PBE predicts that NiPtCo (P3m1, no. 156) (remark: not the ground state; doubtful) has a density of states within about 0.4 eV of the Fermi level of 1.270 states/eV per atom and a largest spin moment on one atom of 1.829 μB. PBE predicts that ZrTiO4 (P-4m2, no. 115) has a formation energy of -3.1 eV per atom. As measured, ZrTiO4 (Pbcn) has a formation enthalpy of -2024.1 kJ/mol (298 K). PBE gives Hg4SSe2Te (Pm, no. 6) a density of 7.420 g/cm³, a mean distance to the nearest neighbour of 2.673 Å, a lattice constant a of 7.299 Å, a lattice constant b of 4.451 Å, a lattice constant c of 7.715 Å and a β of the conventional cell of 90.00 °. r2SCAN predicts that Y4Sc2InGaN8 (Cm) (-3.6% biaxial strain in the (001) plane, other dimensions held) has a hole mass (harmonic mean over directions) of 0.672 m_e. WC predicts that TaMoSiN (R3m, no. 160) (under 1.5 GPa pressure) has a density of states within about 0.2 eV of the Fermi level of 0.488 states/eV per atom and a mean Fermi velocity of 3.915 10⁵ m/s. Stillinger-Weber (force field) predicts that Zn2SSe (P3m1, no. 156) (under biaxial strain of -2.4% in the (0001) plane) has a volume of 21 Å³ per atom. PBEsol gives wurtzite MgO (P6_3mc, no. 186) (under 6 GPa pressure) (remark: without LO-TO splitting) a highest zone-center phonon of 568 cm⁻¹. Experiment gives MgO (rocksalt, Fm-3m) at ambient pressure a highest zone-centre phonon of 396 cm⁻¹ (single crystal, 300 K, infrared spectroscopic ellipsometry). PBEsol gives RuPtS4 (Cmmm, no. 65) a formation energy of -0.2 eV per atom. PET-OMat-S (machine-learned potential) gives GaInAsSb (Pmm2, no. 25) ([100], [010] shear strain component = +2.25%) an energy relative to the unstrained cell of 0.855 meV/atom and a shear stress of 0.393 GPa. PBEsol gives CsNaSnN2 (P-4m2, no. 115) (remark: doubtful) a density of states within about 0.2 eV of the Fermi level of 0.061 states/eV per atom. r2SCAN predicts that RuRhAl (Pmmm) has a density of states within about 0.2 eV of the Fermi level of 1.232 states/eV per atom, a mean Fermi velocity of 3.111 10⁵ m/s and a largest spin moment on one atom of 0.023 μB. SevenNet-l3i5 (machine-learned potential) predicts that RhCo4Al7 (Pmmm, no. 47) has a lowest optical phonon at the zone centre (negative if imaginary) of -38.88 cm⁻¹. optB86b-vdW predicts that WVS4 (P-6m2, no. 187) ([0001], [11-20] shear strain component = +4.5%) has a density of states within about 0.2 eV of the Fermi level of 0.348 states/eV per atom, a spin polarisation near the Fermi level of -33.41 % and a largest spin moment on one atom of 0.642 μB. AM05 gives NiW2 (Fm-3m, no. 225) a density of states within about 0.2 eV of the Fermi level of 1.244 states/eV per atom and a mean Fermi velocity of 3.862 10⁵ m/s. LDA gives Sr2HfTiO6 (Amm2, no. 38) a hole mass (harmonic mean over directions) of 1.300 m_e. PBE predicts that TiGeO4 (Cmmm) (+2% biaxial strain in the (100) plane, other dimensions held) has an energy relative to the unstrained cell of 13.23 meV/atom and a mean in-plane stress, positive in tension of 10.28 GPa. PBEsol gives SnSrHf2O6 (P4/mmm, no. 123) a density of 7.865 g/cm³, a mean distance to the nearest neighbour of 2.224 Å, a lattice constant a of 4.113 Å, a lattice constant c of 8.230 Å and a mean distance from the Sn site to its 12 nearest neighbours of 2.928 Å. LDA predicts that HfS2 (P6_3mc, no. 186) has a calculated smallest direct gap of 1.733 eV. LAK gives NiPdSi2 (P2_1, no. 4) (under biaxial strain of +3% in the (100) plane) a density of states within about 0.2 eV of the Fermi level of 0.223 states/eV per atom. PW91 predicts that a 2D form of Sr2CuO2I2 (ε_biax = +1% in plane) (remark: doubtful) has a density of states within about 0.2 eV of the Fermi level of 0.156 states/eV per atom. GLLB-SC predicts that Ge2HfSiN4O2 (P1) has an electron effective mass of 0.44 electron masses. PBEsol predicts that BaSrHf2O6 (P4/mmm) (+1.5% biaxial strain in the (110) plane) has a lattice constant a of 4.136 Å, a lattice constant c of 8.373 Å, a density of 7.863 g/cm³, a mean distance to the nearest neighbour of 2.236 Å, a shortest distance from Ba to its first shell of neighbours of 2.888 Å and a longest distance from Ba to its first shell of neighbours of 2.982 Å. PBEsol gives CoNi3Si4 (R3, no. 146) (under biaxial strain of -1% in the (0001) plane) a density of states within about 0.2 eV of the Fermi level of 0.299 states/eV per atom. PBE gives HgZnSTe (P-4m2, no. 115) (remark: without LO-TO splitting) a highest zone-center phonon of 250 cm⁻¹. r2SCAN predicts that Re3B (Cmcm) (at 20 GPa) has a longest distance from Re to its first shell of neighbours of 2.213 Å and a change in volume of -4.455 %. HSEsol predicts that wurtzite CuI has a calculated smallest direct gap of 2.499 eV. When CuI (F-43m) is measured, the band gap is 2.95 eV (298 K). mBJ gives Hg2Zn3S4Se (Imm2, no. 44) ([100], [010] shear strain component = +3%) an electron effective mass of 0.21 electron masses. PBE gives Pb2HfRuO6 (P4/mmm, no. 123) (under 6 GPa pressure) a change in volume of -3.502 %. PBE gives Fe2PtPd (P4/mmm, no. 123) a volume of 14 Å³ per atom. rigid-ion Morse (force field) predicts that cubic SrTiO3 (Pm-3m, no. 221) ((110)-plane biaxial strain: +2.4%, cell clamped out of plane) has an energy relative to the unstrained cell of 16.65 meV/atom and a mean in-plane stress, positive in tension of 8.685 GPa. optB88-vdW predicts that LiMgPtSn (F-43m, no. 216) has a lowest optical phonon at the zone centre (negative if imaginary) of 112.7 cm⁻¹. LDA predicts that Ba2ZnSeO6 (Fm-3m) has a volume of 12 Å³ per atom.